Computed values

Q: What does PET-OMat-S+D3(BJ) (machine-learned potential) give for gray selenium (Se) ((10-10) plane strained biaxially by -1.6%)?
A: The lowest optical phonon at the zone centre (negative if imaginary) is 117.4 cm⁻¹.

Task: estimate the PBE result for HfIr2O8W in Pmmm, no. 47.
Answer: density of states within about 0.4 eV of the Fermi level 0.415 states/eV per atom

Q: What does PBE0@PBE give for wurtzite MgS in P63mc, no. 186 ((0001) plane strained biaxially by -1.6%)?
A: The theoretical smallest direct gap is 5.344 eV.

Q: What does PBEsol give for B20 CoGe in P213?
A: The volume is 11.9 Å³ per atom.

Q: What does PBEsol give for Ga2InN3 in P3m1, no. 156 (uniaxial strain ε = +2.4% along [1-100])?
A: The mean electron mass is 0.07 electron masses.

Task: estimate the HSE06+D3(BJ) result for SnMoSe2S2 in P3m1.
Answer: theoretical band gap 0.00 eV

In experiments on NNb (Fm-3m), the volume is 10.50 Å³/atom (diffraction).
Q: What does PBEsol give for NNb in Fm-3m, no. 225?
A: The volume is 10.4 Å³ per atom.

Task: estimate the PBEsol result for C2Ge2Si3Sn in Cm, no. 8 (uniaxial strain ε = +2% along [001]).
Answer: longest distance from C to its first shell of neighbours 2.228 Å and mean transverse strain -0.556 %

Q: What does PBE give for VNiSi in F-43m (remark: without LO-TO splitting)?
A: The top optical phonon is 321 cm⁻¹.

Q: What does rigid-ion Morse (force field) give for MgO4SnZn in Imma, no. 74 (at 1.5 GPa)?
A: The volume is 11.3 Å³ per atom.

Task: estimate the PBE+D3(BJ) result for In2GaSe2S2 in P3m1 (at 4 GPa).
Answer: density of states within about 0.2 eV of the Fermi level 0.457 states/eV per atom

Q: What does PBE+U give for CsF12Gd3K2 in Cm, no. 8?
A: The lattice constant a is 12.96 Å, the lattice constant b is 7.181 Å, the lattice constant c is 7.504 Å and the β of the conventional cell is 120.6 °.

Q: What does r2SCAN give for AlGa2In2Sb5 in R3m, no. 160 ((0001) plane strained biaxially by +1.5%)?
A: The lowest optical phonon at the zone centre (negative if imaginary) is 29.10 cm⁻¹.

Q: What does PBE give for GeO4Ti in F-43m, no. 216?
A: The lattice constant a is 8.220 Å, the density is 2.207 g/cm³, the mean distance to the nearest neighbour is 1.761 Å, the shortest distance from Ti to its first shell of neighbours is 1.808 Å and the longest distance from Ti to its first shell of neighbours is 1.808 Å.

Q: What does PET-MAD-S 1.6 (machine-learned potential) give for Hf4N5Zr in I4/mmm, no. 139 ((001) plane strained biaxially by +2%)?
A: The volume is 12.1 Å³ per atom.

Measurements on LaO3Sc (Pnma) find a volume of 13.31 Å³/atom (diffraction).
Task: estimate the MACE-MPA-0 (machine-learned potential) result for LaO3Sc in P3m1, no. 156.
Answer: volume 14.0 Å³ per atom

Q: What does SevenNet-0 (machine-learned potential) give for Mg2O6SiTi in R-3, no. 148 (R-3 atomic arrangement with 0% mixed pairs)?
A: The volume is 9.8 Å³ per atom.

Task: estimate the LDA result for SSe2TeW2 in P3m1, no. 156.
Answer: theoretical smallest direct gap 0.982 eV

Q: What does PBEsol give for AsBaCdF in P4/nmm, no. 129 (remark: doubtful)?
A: The static permittivity is 19.3.

Task: estimate the GFN1-xTB (tight binding) result for Mo3S7SeW in P3m1, no. 156 (uniaxial strain ε = -4.5% along [1-100]) (remark: doubtful: it relaxed to a cell whose proportions differ from the given one's by over 8%).
Answer: theoretical band gap 0.69 eV

Q: What does r2SCAN+rVV10 give for 2H-CrSe2 ((0001) plane strained biaxially by -2%)?
A: The volume is 18.4 Å³ per atom.

Task: estimate the PBEsol result for Br3Cd2Cs2I3 in R-3m, no. 166.
Answer: density 4.984 g/cm³, mean distance to the nearest neighbour 3.070 Å, lattice constant a 8.070 Å, lattice constant c 19.69 Å and mean distance from the I site to its 2 nearest neighbours 2.938 Å

Q: What does HSE06 give for AlAsInP in P3m1, no. 156?
A: The theoretical smallest direct gap is 1.495 eV.

Task: estimate the mBJ result for HfGe2SiO8 in Pmmm.
Answer: mean electron mass 0.43 electron masses